{"compound": "tetragonal HfZr2Se6", "space_group": "I4/mmm", "method": "GGA-PBEsol", "density [g/cm³]": 6.735, "mean distance to the nearest neighbour [Å]": 2.809, "lattice constant a [Å]": 4.597, "lattice constant c [Å]": 19.48, "mean distance from the Se site to its 4 nearest neighbours [Å]": 2.814}
{"compound": "orthorhombic SnC2O6", "space_group": "C222", "method": "GGA-PBE", "density [g/cm³]": 3.567, "mean distance to the nearest neighbour [Å]": 1.450, "lattice constant a [Å]": 4.469, "lattice constant b [Å]": 8.965, "lattice constant c [Å]": 5.548, "mean distance from the C site to its 4 nearest neighbours [Å]": 1.401}
{"compound": "tetragonal KLaZr2O6", "space_group": "P4/mmm", "method": "DFT-LDA", "density [g/cm³]": 5.568, "mean distance to the nearest neighbour [Å]": 2.200, "lattice constant a [Å]": 4.060, "lattice constant c [Å]": 8.259, "mean distance from the Zr site to its 6 nearest neighbours [Å]": 2.058}
{"compound": "monoclinic MnGaSe2Cl", "space_group": "P2/m", "method": "GGA-PBEsol", "remark": "not the ground state", "density [g/cm³]": 4.788, "mean distance to the nearest neighbour [Å]": 2.523, "lattice constant a [Å]": 3.884, "lattice constant b [Å]": 3.593, "lattice constant c [Å]": 8.021, "β of the conventional cell [°]": 99.81}
{"compound": "orthorhombic ScB2N3", "space_group": "Amm2", "method": "rVV10", "density [g/cm³]": 2.898, "mean distance to the nearest neighbour [Å]": 1.551, "lattice constant a [Å]": 5.880, "lattice constant b [Å]": 2.681, "lattice constant c [Å]": 15.78, "mean distance from the Sc site to its 3 nearest neighbours [Å]": 2.009}
{"compound": "trigonal HfTa3C2O2", "space_group": "P3m1", "method": "GGA-PBE", "density [g/cm³]": 13.77, "mean distance to the nearest neighbour [Å]": 2.261, "lattice constant a [Å]": 2.988, "lattice constant c [Å]": 12.12, "mean distance from the O site to its 6 nearest neighbours [Å]": 2.350}
{"compound": "trigonal Cd2MgBr6", "space_group": "P-3m1", "method": "GGA-PBE", "density [g/cm³]": 4.310, "mean distance to the nearest neighbour [Å]": 2.499, "lattice constant a [Å]": 5.858, "lattice constant c [Å]": 9.446, "mean distance from the Cd site to its 8 nearest neighbours [Å]": 3.220}
{"compound": "orthorhombic TiVCo2", "space_group": "Pmm2", "method": "GGA-PBE", "density [g/cm³]": 7.231, "mean distance to the nearest neighbour [Å]": 2.500, "lattice constant a [Å]": 2.702, "lattice constant b [Å]": 4.154, "lattice constant c [Å]": 4.433, "mean distance from the V site to its 14 nearest neighbours [Å]": 2.711}
{"compound": "cubic Mn", "space_group": "Fm-3m", "observed": "Mn (cubic): density 7.3 g/cm³", "method": "GGA-PBEsol", "density [g/cm³]": 8.811, "mean distance to the nearest neighbour [Å]": 2.446, "lattice constant a [Å]": 3.460, "mean distance from the Mn site to its 12 nearest neighbours [Å]": 2.446}
{"compound": "B19 TiPd", "observed": "a = 4.55 Å (powder, X-ray diffraction, on the paper's own axes)", "method": "r²SCAN", "density [g/cm³]": 8.275, "mean distance to the nearest neighbour [Å]": 2.726, "lattice constant a [Å]": 4.567, "lattice constant b [Å]": 2.782, "lattice constant c [Å]": 4.873, "shortest distance from Pd to another atom [Å]": 2.726}
{"compound": "monoclinic ordered TiSe1.5S0.5", "space_group": "Cm", "method": "PBE+D3(BJ)", "density [g/cm³]": 5.062, "mean distance to the nearest neighbour [Å]": 2.471, "lattice constant a [Å]": 13.05, "lattice constant b [Å]": 3.444, "lattice constant c [Å]": 5.979, "β of the conventional cell [°]": 117.1}
{"compound": "rock-salt AlSb", "space_group": "Fm-3m", "observed": "AlSb (cubic, F-43m): density 4.26 g/cm³ (298 K)", "method": "GGA-PBEsol", "density [g/cm³]": 5.354, "mean distance to the nearest neighbour [Å]": 2.847, "lattice constant a [Å]": 5.693, "mean distance from the Sb site to its 6 nearest neighbours [Å]": 2.847}